Computed values

When TiSiO4 (Cmmm) is calculated with PBEsol, the G$_{H}$ is 149.6 GPa and the VRH-averaged elastic modulus E is 375.8 GPa. We ran PET-MAD-S 1.6 (machine-learned potential) on cubic Ag1 Li3 (No. 225) and found that its G$_{H}$ is 8.48 GPa, its VRH-averaged elastic modulus E is 22.90 GPa, its elastic stiffness coefficient c$_{11}$ is 27.83 GPa, its elastic stiffness coefficient c$_{12}$ is 24.36 GPa, its elastic stiffness coefficient c$_{44}$ is 20.70 GPa and its ν$_{VRH}$ is 0.350. When trigonal Ge1 Ir7 Si1 (No. 156) is calculated with MACE-MPA-0 (machine-learned potential), the G$_{H}$ is 58.08 GPa, the VRH-averaged elastic modulus E is 162.3 GPa, the elastic stiffness coefficient c$_{11}$ is 428.4 GPa, the elastic stiffness coefficient c$_{12}$ is 317.4 GPa, the elastic stiffness coefficient c$_{13}$ is 207.1 GPa and the elastic stiffness coefficient c$_{33}$ is 249.7 GPa. We ran LDA on B20 CoGe and found that its G$_{H}$ is 88.95 GPa, its VRH-averaged elastic modulus E is 230.3 GPa, its elastic stiffness coefficient c$_{11}$ is 287.1 GPa, its elastic stiffness coefficient c$_{12}$ is 136.4 GPa and its elastic stiffness coefficient c$_{44}$ is 99.38 GPa. When perovskite BaSnO$_{3}$ is calculated with rigid-ion Morse (force field), the G$_{H}$ is 92.22 GPa, the VRH-averaged elastic modulus E is 230.6 GPa, the elastic stiffness coefficient c$_{11}$ is 267.2 GPa, the elastic stiffness coefficient c$_{12}$ is 97.49 GPa, the elastic stiffness coefficient c$_{44}$ is 97.48 GPa and the ν$_{VRH}$ is 0.251. Experimentally, it has a shear modulus of 99.9 GPa (cubic, ceramic), a Young's modulus of 244 GPa (cubic, ceramic) and a Poisson's ratio of 0.221 (polycrystal, 95% dense, ultrasonic pulse-echo). We ran SevenNet-l3i5 (machine-learned potential) on zinc-blende SnGe and found that its G$_{H}$ is 15.55 GPa, its VRH-averaged elastic modulus E is 42.62 GPa, its energy relative to the Pmma phase is -21.33 meV per atom, its ν$_{VRH}$ is 0.370, its empirically estimated Vickers hardness is 2.349 GPa and its v$_{L}$ (polycrystal) is 3.707 km/s. We ran SevenNet-0 (machine-learned potential) on orthorhombic Al4 Ni2 Ta1 Ti1 (No. 25) (remark: doubtful: it relaxed to a cell whose proportions differ from the given one's by over 8%) and found that its G$_{H}$ is 29.22 GPa and its VRH-averaged elastic modulus E is 81.85 GPa. We ran LDA on rhombohedral Pb2 S1 Te1 (No. 166) and found that its G$_{H}$ is 33.11 GPa, its VRH-averaged elastic modulus E is 83.04 GPa, its elastic stiffness coefficient c$_{11}$ is 98.94 GPa, its elastic stiffness coefficient c$_{12}$ is 28.94 GPa and its elastic stiffness coefficient c$_{13}$ is 42.66 GPa. We ran RPBE+D3 on β-GaN and found that its G$_{H}$ is 93.01 GPa, its VRH-averaged elastic modulus E is 238.1 GPa, its elastic stiffness coefficient c$_{11}$ is 251.7 GPa, its elastic stiffness coefficient c$_{12}$ is 144.6 GPa, its elastic stiffness coefficient c$_{44}$ is 134.6 GPa and its ν$_{VRH}$ is 0.280. In experiments on GaN (F-43m), the C11 is 285 GPa (4.7 K, picosecond acoustics). In experiments on GaN (F-43m), the Young's modulus is 293 GPa (film, Berkovich nanoindentation), the C12 is 149 GPa (film, 515 nm, 295 K, surface Brillouin scattering) and the C44 is 157.7 GPa (film, 515 nm, 295 K, surface Brillouin scattering). In experiments on GaN (P63mc), the shear modulus is 120 GPa (isotropic average) and the Poisson's ratio is 0.23 (biaxial strain, survey of literature data, x-ray lattice strain). When half-Heusler HfNiSi is calculated with PET-OMat-S (machine-learned potential), the G$_{H}$ is 94.20 GPa, the VRH-averaged elastic modulus E is 236.1 GPa, the elastic stiffness coefficient c$_{11}$ is 293.3 GPa, the elastic stiffness coefficient c$_{12}$ is 92.72 GPa, the elastic stiffness coefficient c$_{44}$ is 90.35 GPa and the ν$_{VRH}$ is 0.253. We ran PET-OMat-S (machine-learned potential) on monoclinic Co1 Pd3 Si4 (No. 6) and found that its G$_{H}$ is 60.16 GPa, its VRH-averaged elastic modulus E is 159.7 GPa, its ν$_{VRH}$ is 0.327, its v$_{L}$ (polycrystal) is 5.708 km/s, its transverse elastic wave velocity in the polycrystal is 2.895 km/s and its θ$_{D}$^el is 399.1 K. When monoclinic Al2 B1 Ga1 Sb4 (No. 8) is calculated with PET-MAD-S 1.6 (machine-learned potential), the G$_{H}$ is 36.71 GPa, the VRH-averaged elastic modulus E is 91.50 GPa, the ν$_{VRH}$ is 0.246, the empirically estimated Vickers hardness is 5.543 GPa, the v$_{L}$ (polycrystal) is 4.702 km/s and the transverse elastic wave velocity in the polycrystal is 2.728 km/s. When Mn2AlBi (Pmn21) is calculated with PET-OMat-S (machine-learned potential), the G$_{H}$ is 24.38 GPa, the VRH-averaged elastic modulus E is 63.27 GPa, the ν$_{VRH}$ is 0.297, the v$_{L}$ (polycrystal) is 3.204 km/s, the transverse elastic wave velocity in the polycrystal is 1.720 km/s and the θ$_{D}$^el is 220.6 K. When tetragonal Hg1 S5 Zn4 (No. 119) is calculated with PET-MAD-S 1.6 (machine-learned potential), the G$_{H}$ is 27.96 GPa, the VRH-averaged elastic modulus E is 74.12 GPa, the elastic stiffness coefficient c$_{11}$ is 116.5 GPa, the elastic stiffness coefficient c$_{12}$ is 35.02 GPa, the elastic stiffness coefficient c$_{13}$ is 59.48 GPa and the elastic stiffness coefficient c$_{33}$ is 96.58 GPa. We ran PET-OMAD-S (machine-learned potential) on galena (PbS) (Fm-3m) and found that its G$_{H}$ is 25.15 GPa, its VRH-averaged elastic modulus E is 65.17 GPa, its elastic stiffness coefficient c$_{11}$ is 136.3 GPa, its elastic stiffness coefficient c$_{12}$ is 11.54 GPa, its elastic stiffness coefficient c$_{44}$ is 12.22 GPa and its ν$_{VRH}$ is 0.296. In the lab, it shows a shear modulus of 33 GPa (cubic, 293 K, polycrystal average from single-crystal data), a Young's modulus of 70.2 GPa (rock salt, ultrasonic sound velocity), a C11 of 127 GPa (galena, single crystal, 298 K), a C12 of 29.8 GPa (galena, single crystal, 298 K), a C44 of 24.8 GPa (300 K) and a Poisson's ratio of 0.276 (isotropic average of measured elastic constants). When rhombohedral Al7 As3 P4 (No. 160) is calculated with GFN1-xTB (tight binding), the G$_{H}$ is 33.96 GPa, the VRH-averaged elastic modulus E is 87.47 GPa, the elastic stiffness coefficient c$_{11}$ is 122.5 GPa, the elastic stiffness coefficient c$_{12}$ is 46.80 GPa, the elastic stiffness coefficient c$_{13}$ is 37.73 GPa and the elastic stiffness coefficient c$_{33}$ is 129.6 GPa. When In4C3N (Pm-3m) is calculated with PET-OMat-S (machine-learned potential), the G$_{H}$ is 74.93 GPa, the VRH-averaged elastic modulus E is 190.0 GPa, the elastic stiffness coefficient c$_{11}$ is 231.4 GPa, the elastic stiffness coefficient c$_{12}$ is 88.92 GPa and the elastic stiffness coefficient c$_{44}$ is 77.47 GPa. When cubic As3 Ga4 Sb1 (No. 215) (in the unit cell of In$_{4}$SbAs$_{3}$) is calculated with r2SCAN, the G$_{H}$ is 27.80 GPa, the VRH-averaged elastic modulus E is 55.98 GPa, the elastic stiffness coefficient c$_{11}$ is 51.65 GPa, the elastic stiffness coefficient c$_{12}$ is 2.55 GPa, the elastic stiffness coefficient c$_{44}$ is 30.20 GPa and the ν$_{VRH}$ is 0.007. We ran PBEsol on Cs2TaNbO6 (P4/mmm) and found that its G$_{H}$ is 123.5 GPa, its VRH-averaged elastic modulus E is 303.7 GPa, its elastic stiffness coefficient c$_{11}$ is 369.7 GPa, its elastic stiffness coefficient c$_{12}$ is 96.04 GPa and its elastic stiffness coefficient c$_{13}$ is 95.92 GPa. We ran PET-OMat-S (machine-learned potential) on hexagonal Hg6 Mg1 Ti1 (No. 187) and found that its G$_{H}$ is 13.62 GPa, its VRH-averaged elastic modulus E is 37.58 GPa, its elastic stiffness coefficient c$_{11}$ is 68.03 GPa, its elastic stiffness coefficient c$_{12}$ is 44.45 GPa, its elastic stiffness coefficient c$_{13}$ is 40.41 GPa and its elastic stiffness coefficient c$_{33}$ is 81.72 GPa. When rhombohedral As1 Ba1 Bi1 Hf1 (No. 160) is calculated with PET-MAD-S 1.6 (machine-learned potential), the G$_{H}$ is 38.02 GPa, the VRH-averaged elastic modulus E is 92.86 GPa, the elastic stiffness coefficient c$_{11}$ is 98.87 GPa, the elastic stiffness coefficient c$_{12}$ is 23.57 GPa, the elastic stiffness coefficient c$_{13}$ is 38.23 GPa and the elastic stiffness coefficient c$_{33}$ is 104.3 GPa. We ran PBE on trigonal As2 Ga3 P1 (No. 156) and found that its G$_{H}$ is 43.87 GPa, its VRH-averaged elastic modulus E is 107.5 GPa, its elastic stiffness coefficient c$_{11}$ is 130.9 GPa, its elastic stiffness coefficient c$_{12}$ is 36.50 GPa and its elastic stiffness coefficient c$_{13}$ is 28.41 GPa. We ran PET-MAD-S 1.6 (machine-learned potential) on triclinic Bi1 F12 Li2 P1 (No. 2) and found that its G$_{H}$ is 17.31 GPa, its VRH-averaged elastic modulus E is 39.78 GPa, its ν$_{VRH}$ is 0.149, its v$_{L}$ (polycrystal) is 3.193 km/s, its transverse elastic wave velocity in the polycrystal is 2.051 km/s and its θ$_{D}$^el is 291.7 K. We ran rVV10 on hexagonal Ga1 P1 (No. 194) and found that its G$_{H}$ is 17.87 GPa, its VRH-averaged elastic modulus E is 46.61 GPa, its elastic stiffness coefficient c$_{11}$ is 182.0 GPa, its elastic stiffness coefficient c$_{12}$ is 82.46 GPa and its elastic stiffness coefficient c$_{13}$ is 2.84 GPa. When Ga1 P1 (F-43m) is measured, the shear modulus is 56 GPa (polycrystal, 298 K) and the Young's modulus is 139 GPa (polycrystal, 298 K). When wurtzite GaAs (No. 186) is calculated with PBEsol, the G$_{H}$ is 41.04 GPa, the VRH-averaged elastic modulus E is 103.1 GPa, the E − E$_{ZB}$ is 11.19 meV per atom, the ν$_{VRH}$ is 0.257 and the empirically estimated Vickers hardness is 6.197 GPa. As measured, GaAs (F-43m) has a Young's modulus of 117 GPa, a Poisson's ratio of 0.24 and a microindentation hardness of 721 kgf/mm², or 7.07 GPa. As measured, GaAs (zincblende, F-43m) has a shear modulus of 48.8 GPa (isotropic polycrystal average). We ran MACE-MPA-0 (machine-learned potential) on orthorhombic Al1 As1 In1 Sb1 (No. 25) and found that its G$_{H}$ is 22.67 GPa and its VRH-averaged elastic modulus E is 59.35 GPa. When vacancy-ordered double perovskite Cs2SnBr6 (Fm-3m) is calculated with PBE, the G$_{H}$ is 5.08 GPa, the VRH-averaged elastic modulus E is 13.00 GPa, the elastic stiffness coefficient c$_{11}$ is 14.61 GPa, the elastic stiffness coefficient c$_{12}$ is 7.41 GPa and the elastic stiffness coefficient c$_{44}$ is 6.40 GPa. When rock-salt ZnO is calculated with rigid-ion Morse (force field), the G$_{H}$ is 114.2 GPa, the VRH-averaged elastic modulus E is 285.7 GPa, the elastic stiffness coefficient c$_{11}$ is 326.5 GPa, the elastic stiffness coefficient c$_{12}$ is 123.6 GPa, the elastic stiffness coefficient c$_{44}$ is 123.6 GPa and the ν$_{VRH}$ is 0.251. Measurements on ZnO (P63mc) find a shear modulus of 44.3 GPa, a Young's modulus of 123.5 GPa (ceramic, pore-free) and a Poisson's ratio of 0.35. When delafossite CuInO$_{2}$ (No. 166) is calculated with PBEsol, the G$_{H}$ is 36.78 GPa, the VRH-averaged elastic modulus E is 101.2 GPa, the elastic stiffness coefficient c$_{11}$ is 179.1 GPa, the elastic stiffness coefficient c$_{12}$ is 79.13 GPa and the elastic stiffness coefficient c$_{13}$ is 108.9 GPa. When monoclinic Ge1 N8 Si5 (No. 6) is calculated with PBE, the G$_{H}$ is 111.1 GPa and the VRH-averaged elastic modulus E is 285.8 GPa. When orthorhombic Al1 N5 Sc4 (No. 71) is calculated with PBEsol, the G$_{H}$ is 162.6 GPa, the VRH-averaged elastic modulus E is 390.6 GPa, the ν$_{VRH}$ is 0.202, the v$_{L}$ (polycrystal) is 10.03 km/s, the transverse elastic wave velocity in the polycrystal is 6.132 km/s and the θ$_{D}$^el is 916.7 K. When rhombohedral Mg1 O2 Zn1 (No. 166) is calculated with PBEsol, the G$_{H}$ is 85.97 GPa, the VRH-averaged elastic modulus E is 221.3 GPa and the energy relative to the Pmn21 phase is -2.07 meV per atom.